DFT results

compound	symmetry	functional	remark	result	experiment
HfGeBr6	R3	HSE06+D3	-	theoretical least direct gap 3.65 eV; density 5.02 g/cm³; energy above competing phases -28 meV/atom	-
trigonal Ba2SnAs2S6	P-3, trigonal	HSE	-	theoretical least direct gap 2.35 eV	-
cubic RbTlCl2	Fm-3m, cubic	HSEsol	-	theoretical least direct gap 5.14 eV; theoretical band gap with spin-orbit coupling 4.40 eV; density 5.32 g/cm³; energy above competing phases 29 meV/atom	-
monoclinic CoVO(AsO4)	C2/c, monoclinic	HSE	-	theoretical least direct gap 2.78 eV; density 4.66 g/cm³	-
monoclinic CaY2Te4	C2/m, monoclinic	HSE	-	theoretical least direct gap 1.86 eV	-
tetragonal Rb4OBr2	I4/mmm, tetragonal	HSE	-	theoretical least direct gap 1.71 eV	-
orthorhombic CsCuHfSe3	Cmcm, orthorhombic	HSE	-	theoretical least direct gap 1.14 eV	band gap 1.2 eV (powder, diffuse reflectance)
tetragonal KSn2I5	I4/mcm, tetragonal	HSE	-	theoretical least direct gap 2.08 eV	-
SrMgS2	P63mc	HSE	-	theoretical least direct gap 3.51 eV	-
trigonal SrIBr	P3m1, trigonal	HSE	-	theoretical least direct gap 5.13 eV	SrIBr (Pnma): optical gap 5.7 eV (78 K)
BiCuOSe	P4/nmm	HSE	-	theoretical least direct gap 1.27 eV; density 8.83 g/cm³; energy above competing phases -43 meV/atom	density 8.9 g/cm³ (298 K, theoretical density from cell)
rhombohedral Sr2BN2Cl	R-3m, rhombohedral	HSE	-	theoretical least direct gap 4.12 eV	-
tetragonal Ba2LaInO5	P-42m, tetragonal	HSE	-	theoretical least direct gap 2.92 eV	-
monoclinic Li3Ni4Al3O10	Pm, monoclinic	r²SCAN+U	-	theoretical least direct gap 1.59 eV	-
KNaSc2Te4	R-3m	HSE	-	theoretical least direct gap 2.19 eV	-
antifluorite Li2Se	-	r²SCAN	-	theoretical least direct gap 4.10 eV	-
monoclinic KAlTe2	C2/c, monoclinic	HSE	-	theoretical least direct gap 2.82 eV; theoretical band gap with spin-orbit coupling 2.75 eV; density 3.68 g/cm³; energy above competing phases -66 meV/atom	-
NiAs-type MgPo	-	r²SCAN	-	theoretical least direct gap 0.93 eV	-
tetragonal PrSb2O4I	P4/mmm, tetragonal	GGA-PBE	4f levels left out	theoretical least direct gap 1.17 eV	-
orthorhombic NaMnF3	Fddd, orthorhombic	r²SCAN+U	-	theoretical least direct gap 3.51 eV	-
SrNi3O6	C2/m	r²SCAN	-	theoretical least direct gap 0.65 eV	-
CsNbCl6	P6322	GGA-PBE	-	theoretical least direct gap 2.48 eV	-
cubic LuAuSi	F-43m, cubic	HSE	-	theoretical least direct gap 1.38 eV	-
monoclinic TlAlF4	C2/c, monoclinic	HSE	-	theoretical least direct gap 5.60 eV	-
Ga2AlCrO6	Cmc21	r²SCAN+U	-	theoretical least direct gap 3.24 eV	-
monoclinic IrTeCl	C2/m, monoclinic	r²SCAN+rVV10	-	theoretical least direct gap 1.10 eV	-
α-PdCl2	Pnnm, orthorhombic	HSE06+D3	-	theoretical least direct gap 2.89 eV; density 4.33 g/cm³; energy above competing phases 18 meV/atom	density 4 g/cm³ (rhombic)
orthorhombic CsBi2CuS4	Cmc2_1, orthorhombic	HSE	-	theoretical least direct gap 1.27 eV	-
CoSbAs	P21/c	r²SCAN	-	theoretical least direct gap 0.56 eV	-
monoclinic K2PbCl6	P2_1/c, monoclinic	HSEsol	-	theoretical least direct gap 3.08 eV; theoretical band gap with spin-orbit coupling 3.04 eV; density 3.13 g/cm³; energy above competing phases -30 meV/atom	-
Tl3TaS4	P-43m	HSEsol	-	theoretical least direct gap 4.13 eV; density 3.50 g/cm³; energy above competing phases 67 meV/atom	Tl3TaS4 (I-43m): band gap 2.6 eV
scheelite SrWO4	I4_1/a, tetragonal	HSE	-	theoretical least direct gap 6.06 eV	-